First-principles data

DFT-r2SCAN gives Ba3Mg7Zn4 (C2/m) a cell volume per atom of 27.0 Å³ per atom.

DFT-r2SCAN gives NiPdCuSb (F-43m) a cell volume per atom of 14.4 Å³ per atom.

DFT-r2SCAN gives NiAuSe4 (P2/m) a cell volume per atom of 21.6 Å³ per atom.

DFT-r2SCAN gives Na$_3$(HSO$_4$)(SO$_4$) (P2$_1$/c) a cell volume per atom of 12.8 Å³ per atom. Experimentally, Na3(HSO4)(SO4) (P21/c) has a volume of 12.74 Å³/atom (100 K, diffraction).

DFT-r2SCAN gives Ta$_2$NbRu (P4/mmm) a cell volume per atom of 16.8 Å³ per atom.

DFT-r2SCAN predicts that Ni$_8$Rh$_2$Sn (C2/m) has a cell volume per atom of 12.0 Å³ per atom.

DFT-r2SCAN gives Zr$_2$IrCu (Pmc2$_1$) a cell volume per atom of 18.1 Å³ per atom.

DFT-r2SCAN gives ordered SrCu$_2$As$_{0.5}$P$_{1.5}$ (P-4m2) a cell volume per atom of 17.2 Å³ per atom.

r²SCAN+U predicts that Na$_2$NiV$_2$O$_4$F$_6$·2H$_2$O (P2$_1$/c) has a cell volume per atom of 10.4 Å³ per atom.

DFT-r2SCAN predicts that TaNb$_{12}$Ir$_3$ (Pmmm) has a cell volume per atom of 17.4 Å³ per atom.

DFT-r2SCAN predicts that ZrRhIrAl (F-43m) has a cell volume per atom of 15.8 Å³ per atom.

DFT-r2SCAN predicts that ZrFeGe2 (Pbam, no. 55) has a cell volume per atom of 15.9 Å³ per atom.

DFT-r2SCAN gives Hf$_2$SnN (R3m) a cell volume per atom of 16.6 Å³ per atom.

DFT-r2SCAN predicts that Y$_2$Ru$_3$Sn$_5$ (Ibam) has a cell volume per atom of 21.4 Å³ per atom.

r²SCAN+rVV10 predicts that Rb$_4$Pr$_3$NpS$_8$ (R-3m) has a cell volume per atom of 29.3 Å³ per atom.

DFT-r2SCAN gives Y$_4$CuSn$_8$ (Pmm2) a cell volume per atom of 25.3 Å³ per atom.

DFT-r2SCAN gives Ti$_2$NbB$_4$ (Immm) a cell volume per atom of 9.9 Å³ per atom.

r²SCAN+U predicts that Sr2BiCoO6 (I4/m) has a cell volume per atom of 13.2 Å³ per atom.

DFT-r2SCAN gives HfNbSn (I4/mmm) a cell volume per atom of 20.9 Å³ per atom.

DFT-r2SCAN gives Sc3Cu4Sn2 (P-62m) a cell volume per atom of 17.8 Å³ per atom.

DFT-r2SCAN gives Y$_2$TiIr$_4$P$_3$ (P-4m2) a cell volume per atom of 16.4 Å³ per atom.

r²SCAN+rVV10 predicts that BaAu$_2$AlSe$_4$ (I222) has a cell volume per atom of 25.7 Å³ per atom.

DFT-r2SCAN gives BaSr2Ca (P2/m) a cell volume per atom of 55.4 Å³ per atom.

r²SCAN+rVV10 gives NaInThCl$_6$ (P-31c) a cell volume per atom of 31.7 Å³ per atom.

DFT-r2SCAN predicts that ScCu$_2$Zn$_9$ (P6/mmm) has a cell volume per atom of 14.4 Å³ per atom.

DFT-r2SCAN predicts that Ti$_2$NiPtGe$_2$ (Pm) has a cell volume per atom of 16.2 Å³ per atom.

r²SCAN+rVV10 gives GaCrSe$_3$ (P2$_1$/m) a cell volume per atom of 23.4 Å³ per atom. Experiment gives GaCrSe3 (Pnma) a volume of 23.41 Å³/atom (diffraction).

r²SCAN+U+rVV10 predicts that KSrCuBr$_5$ (C2/c) has a cell volume per atom of 34.8 Å³ per atom.

r²SCAN+rVV10 predicts that Sr3Mg2Bi4 (C2/m) has a cell volume per atom of 33.3 Å³ per atom.

r²SCAN+rVV10 predicts that Ba$_2$ZnUTe$_5$ (Cmc2$_1$) has a cell volume per atom of 35.2 Å³ per atom.

DFT-r2SCAN predicts that Y2MnFeSi2 (P-4m2) has a cell volume per atom of 18.7 Å³ per atom.

DFT-r2SCAN predicts that Pd$_3$Au$_2$In$_3$ (P6$_3$/mcm) has a cell volume per atom of 18.8 Å³ per atom.